First-principles data

* Ga6N5P (space group #157): r²SCAN0 calculated smallest valence-to-conduction band gap at the same k-point 3.450 eV
* delafossite copper(I) gallium oxide (space group #166), +1% biaxial strain in the (10-10) plane: GW (G0W0 from PBEsol) calculated smallest valence-to-conduction band gap at the same k-point 2.954 eV [lab value: unstrained CuGaO2 (Pna21): band gap = 1.47 eV (powder, diffuse reflectance absorption edge)]
* HAlSe2 (space group #8): HSE06 hybrid DFT calculated smallest valence-to-conduction band gap at the same k-point 3.510 eV
* SrZrRhAl (space group F-43m): TASK calculated smallest valence-to-conduction band gap at the same k-point 1.182 eV
* AgGaSe2O8 (space group #12), -3% biaxial strain in the (001) plane: r2SCAN meta-GGA (remark: doubtful: two programs disagree under PBEsol) calculated smallest valence-to-conduction band gap at the same k-point 2.247 eV
* Rb2HOBr (space group #11), +0.5% uniaxial strain along [001]: rMS-RPBEl calculated smallest valence-to-conduction band gap at the same k-point 3.990 eV
* Ba2CaSeO6 (space group #225), on the lattice of Ba2SrSeO6: HSE06 hybrid DFT calculated smallest valence-to-conduction band gap at the same k-point 3.983 eV
* InGaPAs (space group Pmm2): LAK calculated smallest valence-to-conduction band gap at the same k-point 0.874 eV
* Cd2Zn2Se3Te (space group #5): PBE0 calculated smallest valence-to-conduction band gap at the same k-point 2.331 eV
* Ba2ZrGeO6 (space group #225), on the lattice of Ba2ZrSnO6: DFT (PBEsol) calculated smallest valence-to-conduction band gap at the same k-point 2.958 eV
* SrCa3Ge2O8 (space group Pm), on the lattice of SrCa3Sn2O8: HSE06 hybrid DFT calculated smallest valence-to-conduction band gap at the same k-point 3.979 eV
* TeO2 (space group C2): HISS calculated smallest valence-to-conduction band gap at the same k-point 4.956 eV [lab value: TeO2 (alpha-TeO2 (paratellurite), P41212): smallest direct gap = 3.79 eV (powder, diffuse reflectance spectroscopy)]